We ran PBE on a 2D form of PbSnCl4 (uniaxially strained by +4% along a shortest lattice vector, transverse dimensions unchanged) and found that its E_strained − E_unstrained is 4.276 meV/atom and its 2D uniaxial stress σ (positive in tension) is 0.672 N/m.
When cubic cesium tin triiodide is calculated with PBEsol, the ν_VRH is 0.301, the aggregate compressional wave velocity VP is 2.551 km s⁻¹, the transverse wave speed cT in a polycrystalline solid is 1.360 km s⁻¹ and the Debye characteristic temperature from elastic data is 125.6 K.
When Zn2SeTe in Pm, no. 6 (Pm ordering, 44% unlike pairs) is calculated with LAK (remark: doubtful: it includes the strain energy of another functional's geometry), the enthalpy of formation is -0.70 eV per atom.
We ran PBEsol on NbPO5 (niobium oxide phosphate) in P4/nmm, no. 129 (initially P4/nmm) and found that its energy per atom referenced to the Pnma structure is 19.10 meV/atom.
When As in Pm-3m is calculated with PBE+D3, the average volume per atom is 20.2 Å³ per atom. Experiment gives As (R-3m) a volume of 21.30 Å³/atom (4 K, diffraction).
We ran PBE on Cd2SeTe in P-6m2, no. 187 (remark: doubtful) and found that its enthalpy of formation is -0.33 eV per atom.
We ran PET-OMAD-S (machine-learned potential) on cubic bismuth fluoride and found that its average volume per atom is 11.5 Å³ per atom. When it is measured, the volume is 12.10 Å³/atom (295 K, diffraction).
We ran MACE-MPA-0 (machine-learned potential) on Cr3NbN4 in P4/mmm, no. 123 and found that its lowest ω_opt(Γ) (< 0 if imaginary) is -108.5 cm⁻¹.
When Ca2Ge in Fm-3m is calculated with PBE, the lowest ω_opt(Γ) (< 0 if imaginary) is 156.0 cm⁻¹.
We ran PBE on ZnSiO3 (zinc metasilicate) in Ibam, no. 72 and found that its average electron effective mass is 0.46 mₑ.
We ran PBEsol on MgZn2O3 in R3, no. 146 (at 5 GPa) (remark: without LO-TO splitting) and found that its highest optical phonon frequency at Γ is 588 cm⁻¹.
When Al4PAs2Sb in Pm, no. 6 is calculated with MS2, the directionally averaged hole effective mass (harmonic mean) is 0.319 mₑ.
When CaSnTi2O6 in P4/mmm, no. 123 is calculated with PBE, the directionally averaged hole effective mass (harmonic mean) is 0.815 mₑ.
When HgZn2O3 in P3m1, no. 156 (using the CdZn2O3 cell parameters) is calculated with PBE, the calculated VBM–CBM gap is 0.00 eV.
When LaTaO4 in P2/c (+1% uniaxial strain along [001]) is calculated with PET-OMat-S (machine-learned potential) (remark: without LO-TO splitting), the highest optical phonon frequency at Γ is 766 cm⁻¹. When unstrained LaTaO4 (P21/c) is measured, the highest zone-centre phonon is 832 cm⁻¹ (polycrystal, 97.5% dense, infrared reflectivity fit).
When InAlS3 in Cm is calculated with PBEsol, the directionally averaged hole effective mass (harmonic mean) is 0.998 mₑ.